Simulation summary

scheelite-type CaMoO4 (I41/a), on the r2SCAN structure / CAM-B3LYP / theoretical minimum direct energy gap 8.09 eV [experimental value: band gap = 3.79 eV (tetragonal scheelite, powder, UV-vis diffuse reflectance)]
orthorhombic KV₂O₄(IO₃)₃ (Ima2), single point on the r2SCAN geometry / HSE06 / theoretical minimum direct energy gap 2.82 eV
CaWO4 (I41/a) / HSE06 / theoretical minimum direct energy gap 5.83 eV
CaI2 (P-3m1) / BEEF-vdW / theoretical minimum direct energy gap 4.29 eV
bowieite (rhodium sesquisulfide) / r2SCAN0 / theoretical minimum direct energy gap 1.95 eV [experimental value: band gap = 0.8 eV (300 K, thermal activation)]
tetragonal Na₂ZnGe₂Se₆ (I4/mcm), lattice parameters and atomic positions from r2SCAN+rVV10 / DD-RSH-CAM with spin-orbit coupling / theoretical minimum direct energy gap 2.96 eV
orthorhombic Ag₂VI₃O₁₁ (Pbca) / B3LYP / theoretical minimum direct energy gap 3.03 eV
TmFeO3 (Pnma) / PBE+U (remark: 4f levels left out) / theoretical minimum direct energy gap 2.12 eV
sulvanite Cu3VS4 (P-43m), on the r2SCAN structure / DD-RSH-CAM with spin-orbit coupling / theoretical minimum direct energy gap 2.86 eV
Tm2ZnS4 (Pnma) / B3LYP (remark: 4f levels left out) / theoretical minimum direct energy gap 3.81 eV [experimental value: band gap = 3.6 eV (olivine type)]
orthorhombic EuCdGeSe₄ (Ama2) / r2SCANh / theoretical minimum direct energy gap 1.10 eV [experimental value: band gap = 2.25 eV]
black orthorhombic caesium lead iodide / AM05 / theoretical minimum direct energy gap 1.69 eV
triclinic strontium lithium aluminum nitride (LiSrAl₃N₄) (P1̄) / PBEsol / theoretical minimum direct energy gap 3.09 eV
rhombohedral K₂Ca(CO₃)₂ (R3̄m) / r2SCANh / theoretical minimum direct energy gap 6.05 eV
orthorhombic bismuth tetrathiophosphate (BiPS₄) (Ibca) / r2SCANh / theoretical minimum direct energy gap 2.46 eV
LiZnP (F-43m) / BEEF-vdW / theoretical minimum direct energy gap 1.57 eV
chalcopyrite zinc silicon diphosphide / vdW-DF-cx / theoretical minimum direct energy gap 1.25 eV [experimental value: smallest direct gap = 2.98 eV (chalcopyrite, A transition, pseudodirect material)]
monoclinic cobalt diphosphide (CoP₂) (P2₁/c) / r2SCANh / theoretical minimum direct energy gap 0.89 eV [experimental value: band gap = 0.34 eV (powder, temperature dependence of resistivity)]
thortveitite-type manganous pyrophosphate / r2SCAN+U / theoretical minimum direct energy gap 4.32 eV
monoclinic Ga₄SnS₇ (Pc), single point on the r2SCAN geometry / evGW0 / theoretical minimum direct energy gap 4.14 eV [experimental value: band gap = 3.1 eV (monoclinic)]
cubic CsPbCl3 (Pm-3m), on the r2SCAN+rVV10 structure / DD-r2SCANH with spin-orbit coupling / theoretical minimum direct energy gap 2.34 eV
orthorhombic Cs₂Sb (Pnma), lattice parameters and atomic positions from r2SCAN+rVV10 / HISS / theoretical minimum direct energy gap 1.10 eV
tetragonal Cs₅P₅Se₁₂ (P4̄), lattice parameters and atomic positions from r2SCAN+rVV10 / HISS / theoretical minimum direct energy gap 2.73 eV [experimental value: optical gap = 2.17 eV (approximate absorption edge)]
cotunnite-type lead dibromide, lattice parameters and atomic positions from r2SCAN+rVV10 / mTASK / theoretical minimum direct energy gap 5.23 eV [experimental value: band gap = 4.23 eV (from exciton spectrum)]